First-principles data

- CuGa3P2Te2 [P-4m2]: AM05 volume 23 Å^3/atom
- Mg2Zn3S2Se3 [R3m]: r2SCAN+rVV10 formation enthalpy -1.1 eV per atom
- Al6SbAs5 [Cm]: HSE06 calculated electronic band gap 0.6 eV
- Ag5Pd [R32]: EAM (force field) lowest optical phonon frequency at Γ (imaginary shown as negative) 69.01 cm^-1
- CdI2-type tin(IV) selenide, +1.5% uniaxial strain parallel to [1-100]: LDA strain energy per atom 1.504 meV/atom, longitudinal stress in uniaxial tension (+) or compression (−) 1.256 GPa
- InGa6P7 [R3m], (0001) in-plane biaxial strain of +1%: HSE06 volume 21 Å^3/atom
- WPtAu [P4/nmm]: MACE-MPA-0 (machine-learned potential) formation enthalpy -0.1 eV per atom
- Cs2SnCl2I2 [I4/mmm], +1.6% (100) biaxial strain, out-of-plane dimension fixed: LDA lowest optical phonon frequency at Γ (imaginary shown as negative) 25.88 cm^-1
- Ti2ZrMoC4 [Pmmm]: HSE06 calculated electronic band gap 0.0 eV
- NiCu2Sn [Amm2]: HSE06 calculated electronic band gap 0.0 eV
- ZrNi2Cu [I-4m2]: HSE12s calculated electronic band gap 0.0 eV
- V3SnN [Pm-3m]: HSE12s (remark: without LO-TO splitting) highest phonon wavenumber at q = 0 (without LO–TO splitting) 650 cm^-1
- CoGa2Se4 [I-42m], (001) in-plane biaxial strain of +1.5%: TASK net magnetic moment μ 0.0 Bohr magnetons per atom
- NaSrLaBr6 [P3]: GW (G0W0@r2SCAN) calculated smallest direct gap 6.575 eV
- ZrVSb [I4/mmm]: PET-MAD-S 1.6 (machine-learned potential) volume 19 Å^3/atom
- NbRu2Al [Fm-3m], -1.6% uniaxial strain parallel to [001]: SevenNet-0 (machine-learned potential) strain energy per atom 1.720 meV/atom, longitudinal stress in uniaxial tension (+) or compression (−) -2.328 GPa
- Ca2AgIn [Fm-3m]: rev-vdW-DF2 density of states within about 0.2 eV of the Fermi energy 0.666 states/eV per atom, Fermi velocity averaged over the Fermi surface 6.357 10⁵ m/s
- K6O2S [P-31m]: PBEsol lattice parameter a 6.871 angstrom, c 6.595 angstrom, ρ_calc 1.839 g/cm³, average distance from each atom to its closest neighbor 2.651 angstrom, average distance between K and its 2 nearest neighbours 2.585 angstrom
- YFe2GeSi [I4mm], (001) in-plane biaxial strain of -0.75%: MACE-MPA-0 (machine-learned potential) lowest optical phonon frequency at Γ (imaginary shown as negative) 110.3 cm^-1
- Mg2Hg2Se3Te [R3m]: r2SCAN ρ_calc 5.719 g/cm³, average distance from each atom to its closest neighbor 2.628 angstrom, lattice parameter a 4.388 angstrom, c 42.54 angstrom, average distance from the Mg site to its 4 nearest neighbors 2.654 angstrom
- Y2In2GaN5 [R-3m], (10-10) in-plane biaxial strain of -1.5%: PBEsol lowest optical phonon frequency at Γ (imaginary shown as negative) 50.43 cm^-1
- CaPdAg [Imma]: r2SCAN+rVV10+SOC formation enthalpy -0.5 eV per atom
- BaKAuF6 [C2]: SevenNet-0 (machine-learned potential) lowest optical phonon frequency at Γ (imaginary shown as negative) -36.79 cm^-1
- post-perovskite magnesium metagermanate, +2.25% uniaxial strain parallel to [010]: PBEsol volume 9 Å^3/atom; vs experiment: unstrained MgGeO3 (C2/c): volume 10.88 Å³/atom (293 K, diffraction)